DFT results

Formula; Space group; System; Method; Remark; Result; measured
SnGeO4; Cmmm; +0.75% shear deformation between [010] and [001]; rigid-ion Morse (force field); without LO-TO splitting; highest phonon wavenumber at q = 0 (without LO–TO splitting) 917 cm⁻¹; -
Al2Sc2YN5; R-3m; -; DFT (PBEsol); -; "mass per unit volume 4.729 g/cc; ⟨d_NN⟩ 2.171 angstrom; unit-cell parameter a 3.123 angstrom; c 37.77 angstrom; average Al-site bond length (6 nearest neighbors) 2.123 angstrom"; -
Cu5Pt; C2/m; -; MACE-MPA-0 (machine-learned potential); -; wavenumber of the lowest-lying optical phonon at the Brillouin zone centre (negative if imaginary) 90.26 cm⁻¹; -
dicopper sulfide (Cu2S); I41/amd; -; DFT (PBEsol); -; volume 15 Å3/atom; Cu2S (P43212): volume 15.02 Å³/atom (diffraction)
SnInCu; Amm2; -; DFT (PBEsol); -; "density of states within about 0.2 eV of the Fermi energy 0.340 states/eV per atom; mean carrier speed at the Fermi energy 11.01 10⁵ m/s"; -
Al2PtCo; P3m1; -; EAM (force field); "doubtful: it relaxed to a cell whose proportions differ from the given one's by over 8%; without LO-TO splitting"; highest phonon wavenumber at q = 0 (without LO–TO splitting) 306 cm⁻¹; -
aurostibite (gold diantimonide); -; -; PET-MAD-S 1.6 (machine-learned potential); -; volume 26 Å3/atom; volume 24.60 Å³/atom (diffraction)
W3MoS2Te6; Pm; -; PBE+D3(BJ); -; "unit-cell parameter a 6.249 angstrom; lattice parameter b 3.363 angstrom; c 13.15 angstrom; mass per unit volume 8.878 g/cc; ⟨d_NN⟩ 2.587 angstrom; β angle of the conventional unit cell 92.22 degrees"; -
AlIn2As3; Cc; -; DFT (PBEsol); -; "shortest As–neighbor distance in the first coordination shell 2.459 angstrom; d_max from As to its first coordination shell 2.645 angstrom"; -
NiPt2Fe; Pmmm; -; DFT (PBE); -; "density of states within about 0.2 eV of the Fermi energy 1.039 states/eV per atom; mean carrier speed at the Fermi energy 3.061 10⁵ m/s; near-E_F spin polarization -50.68 %; maximum site-projected spin moment 3.107 Bohr magnetons"; -
ZrO2; Pca21; +1% biaxial strain in the (100) plane; DFT (PBEsol); without LO-TO splitting; highest phonon wavenumber at q = 0 (without LO–TO splitting) 699 cm⁻¹; unstrained ZrO2 (monoclinic, P21/c): highest zone-centre phonon 757 cm⁻¹ (highest Raman-active mode, Raman spectroscopy)
Sn2CuAg5; Pmm2; +3% (001) biaxial strain; DFT (PBEsol); -; "density of states within about 0.2 eV of the Fermi energy 0.255 states/eV per atom; average of the two in-plane principal stresses (tension taken as positive) 3.575 GPa"; -
SbAl2NP2; I-4m2; -; r2SCAN meta-GGA; doubtful; density of states within about 0.2 eV of the Fermi energy 0.212 states/eV per atom; -
PbSrTl2I6; C2/m; -1.5% (001) biaxial strain; r2SCAN meta-GGA; -; "unit-cell parameter a 15.11 angstrom; lattice parameter b 4.631 angstrom; c 12.11 angstrom; mass per unit volume 5.745 g/cc; ⟨d_NN⟩ 3.287 angstrom; shortest I–neighbor distance in the first coordination shell 3.225 angstrom"; -
zincite (zinc monoxide); -; -; PET-MAD-S 1.6 (machine-learned potential); without LO-TO splitting; highest phonon wavenumber at q = 0 (without LO–TO splitting) 543 cm⁻¹; highest zone-centre phonon 551.7 cm⁻¹ (single crystal, 10 K, inelastic neutron scattering)
PbSnMgBr6; P312; under 8 GPa pressure; HSE06@PBE; -; theoretical band-gap energy 2.1 eV; -
Ni3Pt3CoMn; P-4m2; -; SevenNet-l3i5 (machine-learned potential); -; compression modulus 212 GPa; -
Sn2MgTeO6; Fm-3m; in the MgPb2TeO6 lattice; r2SCAN meta-GGA; -; theoretical direct gap E_g,dir 2.659 eV; -
copper monoxide (CuO); P42/mmc; -; PBE+D3; -; "density of states within about 0.2 eV of the Fermi energy 0.554 states/eV per atom; mean carrier speed at the Fermi energy 2.983 10⁵ m/s"; -
TaMo3S8; Imm2; +0.5% uniaxial strain along [010]; vdW-DF-C09; -; theoretical band-gap energy 0.0 eV; -
In4YN5; I4/m; -; DFT (PBEsol); -; compression modulus 173 GPa; -
sodium indium double tungstate (NaInW2O8); P2/c; P2/c ordering, 100% unlike pairs; DFT-LDA; -; volume 12 Å3/atom; NaInW2O8 (P2/c): volume 12.27 Å³/atom (diffraction)
AlBN2; Amm2; -; rev-vdW-DF2; -; average electron effective mass 0.44 m0; -
FeB-type titanium monosilicide; Pnma; uniaxial strain ∥ [010]: -0.8%; PET-OMat-S (machine-learned potential); -; volume 15 Å3/atom; -
MoVN2; P4/mmm; under 9 GPa pressure; DFT-LDA; doubtful; "mean carrier speed at the Fermi energy 4.099 10⁵ m/s; maximum site-projected spin moment 0.000 Bohr magnetons"; -
strontium zirconium trioxide (SrZrO3); Cmcm; -2.25% biaxial strain parallel to (001), zero out-of-plane strain; DFT (PBEsol); -; "⟨d_NN⟩ 2.152 angstrom; shortest Sr–neighbor distance in the first coordination shell 2.428 angstrom; d_max from Sr to its first coordination shell 3.015 angstrom"; -
Au2ReCl6; R-3; -; HSE06@PBE; not the ground state; maximum site-projected spin moment 2.097 Bohr magnetons; -
Pd; Fm-3m; -; GFN1-xTB (tight binding); -; volume 16 Å3/atom; volume 14.71 Å³/atom (diffraction)
MnCo2Fe; Pmmm; -; DFT (PBE); -; "density of states within about 0.2 eV of the Fermi energy 1.255 states/eV per atom; mean carrier speed at the Fermi energy 2.643 10⁵ m/s; near-E_F spin polarization 30.78 %; maximum site-projected spin moment 1.865 Bohr magnetons"; -
ZrSSe; -; sheet; GFN1-xTB (tight binding); -; theoretical direct gap E_g,dir 0.774 eV; -
Zn6SSe3Te2; P3m1; -; optB88-vdW; -; compression modulus 63 GPa; -
SnPb3F10; Pmmm; -; DFT-LDA; doubtful: it includes the strain energy of another functional's geometry; formation energy -2.5 eV per atom; -